First-principles data

1. RhH (Fm-3m), no spin: r²SCAN formation energy 0.07 eV/atom
2. P<sub>2</sub>Te<sub>3</sub> (R-3m, No. 166): r2SCAN+D4 formation energy 0.20 eV/atom
3. Zr3Ta2C5 (R-3m): r²SCAN formation energy -0.91 eV/atom
4. Mn<sub>5</sub>O<sub>8</sub> (C2/m, No. 12): r2SCAN+U+rVV10 formation energy -1.98 eV/atom
5. tarbuttite (Zn<sub>2</sub>(PO<sub>4</sub>)(OH)): r2SCAN+rVV10 formation energy -1.96 eV/atom
6. Al<sub>32</sub>C<sub>16</sub>TeSe<sub>7</sub>S<sub>8</sub> (I-4, No. 82): r2SCANh formation energy -0.63 eV/atom
7. GeSb2Se4 (R3m): r2SCAN+rVV10 formation energy -0.23 eV/atom
8. TlCu<sub>3</sub>S<sub>2</sub> (C2/m, No. 12): r2SCAN+rVV10 formation energy -0.29 eV/atom [experimental value: formation enthalpy -159 kJ/mol (298 K, EMF)]
9. K<sub>2</sub>PdC<sub>2</sub> (P-3m1, No. 164): r²SCAN formation energy -0.07 eV/atom
10. 2H-BaNiO3 (P63/mmc): r2SCAN+rVV10 formation energy -2.03 eV/atom
11. CaZn<sub>12</sub> (I4/mmm, No. 139), non-spin-polarized: r²SCAN formation energy -0.15 eV/atom
12. AuSCN (R3m, No. 160): r²SCAN formation energy 0.48 eV/atom